{"formula": "hexagonal BaCdTl", "sg": "No. 194", "xc": "DFT (r2SCAN)", "enthalpy of formation [eV/atom]": -0.43}
{"formula": "ilmenite-type MnVO3", "sg": "No. 2", "xc": "r²SCAN+U", "enthalpy of formation [eV/atom]": -2.33}
{"formula": "tetragonal Sr2AsF", "sg": "No. 129", "xc": "DFT (r2SCAN)", "enthalpy of formation [eV/atom]": -2.37}
{"formula": "monoclinic LiNi3AlO5", "sg": "No. 8", "xc": "DFT (r2SCAN)", "enthalpy of formation [eV/atom]": -1.85}
{"formula": "CuFeS2", "sg": "Cm", "xc": "DFT (r2SCAN)", "enthalpy of formation [eV/atom]": -0.52, "lab value": "CuFeS2 (tetragonal, I-42d): formation enthalpy -190.4 kJ/mol (298 K)"}
{"formula": "Li2B2S5", "sg": "Fmm2", "xc": "DFT (r2SCAN)", "enthalpy of formation [eV/atom]": -0.82}
{"formula": "monoclinic FeIrAs4", "sg": "No. 10", "xc": "DFT (r2SCAN)", "enthalpy of formation [eV/atom]": -0.30}
{"formula": "cubic Cs3TaTe4", "sg": "No. 217", "xc": "DFT (PBE)", "enthalpy of formation [eV/atom]": -0.82}
{"formula": "tetragonal Zr6RuRhCu", "sg": "No. 108", "xc": "DFT (r2SCAN)", "enthalpy of formation [eV/atom]": -0.37}
{"formula": "cubic CsEuCl3", "sg": "No. 221", "xc": "r²SCAN+rVV10", "enthalpy of formation [eV/atom]": -2.62}
{"formula": "rhombohedral Mg4Bi3", "sg": "No. 161", "xc": "DFT (PBE)", "enthalpy of formation [eV/atom]": -0.17}
{"formula": "K2Eu2OS2", "sg": "I4/mmm", "xc": "DFT (PBE)", "enthalpy of formation [eV/atom]": -1.80}
{"formula": "Ge3O3(BO3)2", "sg": "P-6m2", "xc": "DFT (PBE)", "enthalpy of formation [eV/atom]": -1.76}
{"formula": "monoclinic Ra2BaPoO6", "sg": "No. 12", "xc": "DFT (r2SCAN)", "enthalpy of formation [eV/atom]": -2.22}
{"formula": "B-type Y2O3", "xc": "DFT (r2SCAN)", "enthalpy of formation [eV/atom]": -3.84, "lab value": "Y2O3 (C): formation enthalpy -1905.3 kJ/mol (298 K)"}
{"formula": "monoclinic LiLaSiO4", "sg": "No. 14", "xc": "DFT (r2SCAN)", "enthalpy of formation [eV/atom]": -3.23}
{"formula": "trigonal Mn4Ta2O9", "sg": "No. 165", "xc": "DFT (r2SCAN)", "enthalpy of formation [eV/atom]": -2.52}
{"formula": "tetragonal YOsGe", "sg": "No. 129", "xc": "DFT (r2SCAN)", "enthalpy of formation [eV/atom]": -0.56}
{"formula": "orthorhombic Cr2MnC2", "sg": "No. 62", "xc": "DFT (PBE)", "enthalpy of formation [eV/atom]": -0.10}
{"formula": "orthorhombic Ag2BaSnSe4", "sg": "No. 23", "xc": "r²SCAN+rVV10", "enthalpy of formation [eV/atom]": -0.86}
{"formula": "triclinic (ClOF3)2(Cl2)", "sg": "No. 2", "xc": "r²SCAN+rVV10", "enthalpy of formation [eV/atom]": -0.51}
{"formula": "trigonal TaFe3", "sg": "No. 156", "xc": "DFT (r2SCAN)", "enthalpy of formation [eV/atom]": -0.05}
{"formula": "monoclinic PTeO3F3", "sg": "No. 9", "xc": "DFT (r2SCAN)", "enthalpy of formation [eV/atom]": -2.15}
{"formula": "orthorhombic YBO2Se", "sg": "No. 36", "xc": "DFT (r2SCAN)", "enthalpy of formation [eV/atom]": -2.71}
{"formula": "monoclinic ScZr3Cl4", "sg": "No. 12", "xc": "r²SCAN+D4", "enthalpy of formation [eV/atom]": -1.63}
{"formula": "monoclinic Tl2NiCoCl6", "sg": "No. 10", "xc": "r²SCAN+U+rVV10", "enthalpy of formation [eV/atom]": -1.10}
{"formula": "orthorhombic Ca2IrSi", "sg": "No. 38", "xc": "DFT (r2SCAN)", "enthalpy of formation [eV/atom]": -0.64}
{"formula": "tetragonal CsCuBeCl4", "sg": "No. 82", "xc": "DFT (PBE)", "enthalpy of formation [eV/atom]": -1.36}
{"formula": "hexagonal WSi2N4", "sg": "No. 194", "xc": "r²SCAN+rVV10", "enthalpy of formation [eV/atom]": -1.17}
{"formula": "orthorhombic TmNi2Sn", "sg": "No. 62", "xc": "DFT (r2SCAN)", "enthalpy of formation [eV/atom]": -0.46}
{"formula": "rhombohedral VCl3", "sg": "No. 148", "xc": "DFT (r2SCAN)", "enthalpy of formation [eV/atom]": -1.61, "lab value": "formation enthalpy -580.8 kJ/mol (298 K, standard value quoted from the CRC Handbook)"}
{"formula": "monoclinic PdPS", "sg": "No. 15", "xc": "HSEsol", "enthalpy of formation [eV/atom]": -0.60}